Calculated properties

## trigonal hafnium niobium aluminum carbide (Hf3Nb3Al2C4) [P-3m1], uniaxial [0001] strain of +1.5%
WC results
theoretical bandgap: 0.00 eV

## monoclinic Na3HF2 [C2/m], uniaxial [100] strain of +0.8%
HSE06@PBE results
theoretical bandgap: 5.33 eV

## Al3B3N5As [P3m1], on the lattice of Al3B3N5P
SCAN results
remark: doubtful: the cells may differ in a second way, such as a distortion that only some of them made, so their differences needn't come from the stated change
theoretical bandgap: 0.00 eV

## tetradymite-type Sb2SeTe2, uniaxial strain ∥ [11-20]: +2.25%, transverse dimensions constant
rev-vdW-DF2 results
theoretical bandgap: 0.00 eV
experimental value: unstrained Sb2SeTe2 (R-3m): band gap = 0.34 eV (296 K, optical transmission)